Calculated properties

Task: estimate the PET-MAD-S 1.6 (machine-learned potential) result for Li2CuSn (F-43m) (remark: without LO-TO splitting).
Answer: top optical phonon 387 cm-1

Q: What does DFT (r2SCAN) give for B-type Sc2O3 (uniaxially strained by +0.75% along [001]) (remark: without LO-TO splitting)?
A: The top optical phonon is 680 cm-1.
Experiment gives unstrained Sc2O3 (Ia-3) a highest zone-centre phonon of 669 cm⁻¹ (powder, Raman).

Q: What does r²SCAN+rVV10 give for Hf2SnPtS8 (P3m1) (remark: without LO-TO splitting)?
A: The top optical phonon is 367 cm-1.

Q: What does PET-OMAD-S (machine-learned potential) give for BeCd2S3 (I-4m2) (remark: without LO-TO splitting)?
A: The top optical phonon is 521 cm-1.

Task: estimate the PET-OMAD-S (machine-learned potential) result for GaAl2BSb4 (Pm) (remark: without LO-TO splitting).
Answer: top optical phonon 511 cm-1

Task: estimate the DFT (LDA) result for MgAuGa (F-43m) (remark: without LO-TO splitting).
Answer: top optical phonon 246 cm-1

Q: What does DFT-PBEsol give for hexagonal La2O3 (P-3m1) (remark: without LO-TO splitting)?
A: The top optical phonon is 439 cm-1.
As measured, it has a highest zone-centre phonon of 408 cm⁻¹ (single crystal, Raman spectroscopy).

Q: What does DFT-PBEsol give for CsAsS2 (R-3m) (remark: without LO-TO splitting)?
A: The top optical phonon is 272 cm-1.

Q: What does DFT-PBEsol give for GaBNP (P3m1) (remark: without LO-TO splitting)?
A: The top optical phonon is 1028 cm-1.

Task: estimate the hybrid DFT (HSE06) result for MnAl (Pm-3m) (-1.6% equibiaxial strain in (110)) (remark: without LO-TO splitting).
Answer: top optical phonon 306 cm-1

Task: estimate the DFT (r2SCAN) result for Pb2CdSn2S5 (R-3m) (+0.75% biaxial strain in the (0001) plane) (remark: without LO-TO splitting).
Answer: top optical phonon 240 cm-1

Q: What does r²SCAN+D3(BJ)-ATM give for ScCu2GaO4 (P-3m1) (remark: without LO-TO splitting)?
A: The top optical phonon is 759 cm-1.